| Compound | Symmetry | System | Functional | Remark | Result | experimental value |
|---|---|---|---|---|---|---|
| YPd2Ge2 | I4/mmm | +1% [100] uniaxial strain, lateral dimensions fixed | vdW-DF3-opt1 | - | near-Fermi-level density of states (DOS, window half-width ≈ 0.2 eV) 0.517 states/eV per atom | - |
| CdZn3Se3Te | P3m1 | -0.75% uniaxial strain along [11-20] | Stillinger-Weber (force field) | - | E_strained − E_unstrained 0.415 meV atom⁻¹; longitudinal stress in uniaxial tension (+) or compression (−) -0.700 GPa | - |
| Be | P6_3/mmc | under +5.4% shear between [0001] and [11-20] | DFT-r2SCAN | - | electron-phonon coupling constant λ 0.182; electron mean free path at 300 K 60.00 nm | unstrained Be (P63/mmc): electron–phonon coupling constant 0.23 (by McMillan's formula) |
| YZn2Ga | Amm2 | - | DFT (LDA) | doubtful: it includes the strain energy of another functional's geometry | formation energy -0.48 eV/atom | - |
| omega-Ta | - | - | DFT-HSE06 | - | frequency of the lowest Γ-point optical mode (negative values denote imaginary frequencies) -90.66 cm⁻¹ | - |
| VMnF6 | R-3 | - | DFT-r2SCAN | not the ground state | net magnetization 0.49 Bohr magnetons per atom | - |
| ilmenite-type ZnSnO3 | - | - | PET-OMat-S (machine-learned potential) | - | κ_l,avg (300 K) 5.051 W/m·K; κ_L (⊥ c, 300 K) 5.529 W/m·K; lattice contribution to the c-axis thermal conductivity at 300 K 4.095 W/m·K; average κ_L at 300 K (isotopically pure) 5.104 W/m·K | - |
| CsKS | P4_2/mmc | - | PET-OMAD-S (machine-learned potential) | - | average volume per atom 38.6 Å3/atom | - |
| ordered Mg0.75Cd0.25O | Cmmm | - | BEEF-vdW | - | average volume per atom 10.8 Å3/atom | - |
| Co2PdSn4 | R-3m | (0001) in-plane biaxial strain of +2.25% | MACE-MPA-0 (machine-learned potential) | - | E_strained − E_unstrained 8.538 meV atom⁻¹; average in-plane stress (tensile positive) 3.081 GPa | - |
| TaS4 | P4/mcc | - | DFT-PBEsol | - | near-Fermi-level density of states (DOS, window half-width ≈ 0.2 eV) 0.234 states/eV per atom; Voigt–Reuss–Hill shear modulus 55.96 GPa; VRH-averaged elastic modulus E 134.3 GPa; C11 174.6 GPa; C12 32.94 GPa; C13 19.41 GPa | - |
| Zr2TiTe6 | C2/m | - | DFT (LDA) | - | near-Fermi-level density of states (DOS, window half-width ≈ 0.2 eV) 0.376 states/eV per atom | - |
| Y3InO6 | R3 | - | DFT-PBEsol | - | Voigt–Reuss–Hill shear modulus 60.09 GPa; VRH-averaged elastic modulus E 159.0 GPa; Γ-point frequency of the computational cell's topmost phonon branch 578.4 cm⁻¹; formation energy referenced to the R-3c phases of In2O3 and Y2O3 16.33 meV atom⁻¹; Poisson's ratio (Voigt–Reuss–Hill average) 0.323; v_L (polycrystal) 6.350 km s⁻¹ | - |
| Ca3Cu2 | Immm | - | PET-OMAD-S (machine-learned potential) | without LO-TO splitting | highest phonon wavenumber at q = 0 (without LO–TO splitting) 190 cm⁻¹ | - |
| Mn2CoAl | F-43m | (110) in-plane biaxial strain of -1.5% | DFT-r2SCAN | doubtful: the run may have ended in a false, metastable or unconverged electronic or spin state | net magnetization 2.00 Bohr magnetons per atom | unstrained Mn2CoAl (F-43m): saturation moment per atom 0.515 μB (polycrystal, 5 K, SQUID VSM magnetisation) |
| CoIrGe2 | Pmn21 | - | PET-MAD-S 1.6 (machine-learned potential) | without LO-TO splitting | highest phonon wavenumber at q = 0 (without LO–TO splitting) 289 cm⁻¹ | - |
| AgCdCl3 | C2/m | - | DFT-r2SCAN | - | theoretical energy band gap 2.45 eV | - |
| ordered In0.75Al0.25P0.25As0.75 | Pmm2 | at a pressure of 4 GPa | DFT (LDA) | without LO-TO splitting | highest phonon wavenumber at q = 0 (without LO–TO splitting) 421 cm⁻¹ | - |
| Ba2HgCu | R3m | - | HISS | - | theoretical energy band gap 0.00 eV | - |
| KAuO2 | Cmcm | -1.5% biaxial strain in the (001) plane | DFT-r2SCAN | without LO-TO splitting | highest phonon wavenumber at q = 0 (without LO–TO splitting) 615 cm⁻¹ | - |
| Na3Sr3Zn3BiAs2 | Imm2 | - | PET-OMat-S (machine-learned potential) | - | Voigt–Reuss–Hill shear modulus 15.72 GPa; VRH-averaged elastic modulus E 40.05 GPa; Γ-point frequency of the computational cell's topmost phonon branch 174.6 cm⁻¹; formation energy referenced to the F-43m phases of NaSrZnBi and NaSrZnAs -3.531 meV atom⁻¹; Poisson's ratio (Voigt–Reuss–Hill average) 0.274; v_L (polycrystal) 3.348 km s⁻¹ | - |
| LaIrGe | P4/nmm | - | vdW-DF3-opt1 | - | average volume per atom 21.4 Å3/atom | - |
| VPd3 | Pm-3m | (111) in-plane biaxial strain of +2.4% | optB88-vdW | not the ground state | net magnetization 0.32 Bohr magnetons per atom | - |
| LaSc2In3N6 | P3m1 | - | DFT (LDA) | doubtful: it includes the strain energy of another functional's geometry | formation energy -0.94 eV/atom | - |